Within DFT (r2SCAN), NaAg15Al16Se8S24(1-10) (P1) is found to have an E_surf of 0.57 J/m^2.

Within DFT (r2SCAN), κ-Zr9Re4B is found to have a bulk elastic modulus of 155 GPa.

Within hybrid DFT (HSE06), ThNCl (P4/nmm) is found to have a calculated band-gap energy of 3.54 eV. In experiments on it, the band gap is 3.79 eV (UV-vis diffuse reflectance).

Na4RuO4 (I4/m) was studied in DFT (r2SCAN), where its atomic volume equals 13.1 Å^3/atom.

Within DFT (r2SCAN), Y4ZnN3 (P63/mmc) (remark: the magnetic order is undecided) is found to have a magnetic moment of 0.08 μ_B/atom.

AgIn2AlSb2Te2 (P-4m2) was studied in hybrid DFT (HSE06), where its calculated minimum vertical gap between the valence and conduction bands equals 0.83 eV and its calculated band-gap energy (incl. SOC) equals 0.62 eV.

SrAcRh (Pnma) was studied in DFT (r2SCAN), where its crystallographic density Dx equals 7.34 g cm⁻³, its energy relative to competing phases equals 100 meV/atom, its crystal binding energy relative to isolated atoms equals 3.98 eV per atom and its D(EF) equals 0.36 per eV per atom.

ordered Mg0.8Zn0.2Se (Cmc21) (ion: Mn2+) was studied in r2SCAN+U, scaled to measurement, where its r2SCAN+U-derived photon energy of Mn(II) emission equals 2.341 eV.

Ca16Al24Cr3MoO64 (I-4) was studied in DFT (r2SCAN), where its crystallographic density Dx equals 2.65 g cm⁻³, its energy relative to competing phases equals 25 meV/atom and its crystal binding energy relative to isolated atoms equals 6.08 eV per atom.

Ag16Zn8CoSn7Te8S24 (Cm) was studied in r2SCAN+rVV10, where its formation energy from the elements equals -0.37 eV per atom.

Within DFT (r2SCAN), HfTi3N (Pmn21) is found to have an elongation of the equilibrium crystal shape of 1.04, a Wulff shape flatness of 1.08, a surface area fraction of the dominant form on the equilibrium crystal shape of 38 %, an average surface energy γ_avg of the Wulff particle of 2.255 J/m^2, a formation energy of a 5 nm nanoparticle of -0.565 eV per atom and a Wadell sphericity of the Wulff polyhedron of 0.95.

Within DFT (PBEsol), V2Pt3(001) (I4/mmm) is found to have an E_surf of 1.73 J/m^2.

TaTe4 (P4/ncc) was studied in r2SCAN+rVV10, where its calculated band-gap energy equals 0.00 eV. In experiments on TaTe4 (P4/mcc), the band gap is 0 eV (metallic, no gap).

NdCo9Ga4(001) (I4/mcm) was studied in DFT (r2SCAN), where its vacuum work function equals 3.59 eV.

ZrFe3 (R-3m) was studied in DFT (r2SCAN), where its crystallographic density Dx equals 7.53 g cm⁻³, its energy relative to competing phases equals 21 meV/atom, its crystal binding energy relative to isolated atoms equals 5.06 eV per atom and its D(EF) equals 0.41 per eV per atom.

Er2Rh12Ge7 (P-6) was studied in DFT (r2SCAN), where its transport spin polarization (negative if minority spins dominate) equals 0.00 %, its lowest Drude plasma frequency in any crystal direction equals 1.55 eV, its ħω_p (largest principal component) equals 2.89 eV, its ρ × λ equals 35.2 10⁻¹⁶ Ω m², its ρλ figure of merit along the optimum axis equals 20.1 10⁻¹⁶ Ω m² and its worst-axis ρλ product equals 56.1 10⁻¹⁶ Ω m².